compound, symmetry, theory, average volume per atom [Å³ per atom], expt.
tetragonal O5S2Ti2Y2, I4/mmm, r²SCAN+rVV10, 15, -
tetragonal Be2SSe4Zn3, I-4m2, DFT (r2SCAN), 20, -
WHfTe3S, Cm, r²SCAN+rVV10, 26, -
tetragonal O2Sn, P4_2/nmc, MACE-MPA-0 (machine-learned potential), 12, O2Sn (P42/mnm): volume 11.92 Å³/atom (diffraction)
CdSn3At8, Pm, r²SCAN+rVV10, 42, -
MgCu2SiS3Se, Cm, DFT (r2SCAN), 19, -
Cs2AuCuSe2, C2/m, PET-OMAD-S (machine-learned potential), 37, -
orthorhombic Al5Sc6Zn, Cmmm, DFT (r2SCAN), 19, -